Computed values

Crystal, Space group, Case, Theory, Remark, Formation energy [eV/atom], expt.
Pb2Ge2SSeTe2, Pmm2, -, SevenNet-l3i5 (machine-learned potential), -, -0.27, -
Sn2IrCuIn2, R-3m, -, MACE-MPA-0 (machine-learned potential), -, -0.10, -
In2SeS, C2/m, "2D sheet, layer count 1", LAK, doubtful: it includes the strain energy of another functional's geometry, -0.68, -
hexagonal LaCl3, P6_3/m, -, DFT (PBE), -, -2.47, "formation enthalpy -1071.1 kJ/mol, or -2.7753 eV/atom (298.15 K)"
Zr2HfTiGe4Si4, C2, -, DFT (LDA), doubtful: it includes the strain energy of another functional's geometry, -0.58, -
W2NbTaS7O, Cm, -, DFT (r2SCAN), -, -0.97, -
TaY3O7, Cmcm, -, revPBE, doubtful: it includes the strain energy of another functional's geometry, -3.24, -
AlGaNP, R3m, -, DFT (r2SCAN), -, -0.60, -
Mo5Nb, Cmmm, -, PET-MAD-S 1.6 (machine-learned potential), -, -0.02, -
PdSeS, P2_13, -, LAK, doubtful: it includes the strain energy of another functional's geometry, -0.21, -
GaAlIn2Te4, P3m1, -, r2SCAN+D3(BJ), -, -0.43, -
SiO2, Cc, -, DFT (PBEsol), doubtful: it includes the strain energy of another functional's geometry, -2.68, "formation enthalpy -907.4 kJ/mol (298.15 K, assessed thermochemical data)"
Sn4Si3Ge, Cm, -, DFT (PBE), -, 0.13, -
CuAu3, Pm-3m, -, DFT (PBE), doubtful: it includes the strain energy of another functional's geometry, 0.02, CuAu3 (phase not stated): formation enthalpy -16.1 kJ/mol (298 K)
monteponite (CdO), -, -, DFT (PBEsol), -, -1.06, "formation enthalpy -258.4 kJ/mol (298 K, Kubaschewski thermochemical tables)"
MoNb2TiSi8, C222, -, MACE-MPA-0 (machine-learned potential), -, -0.52, -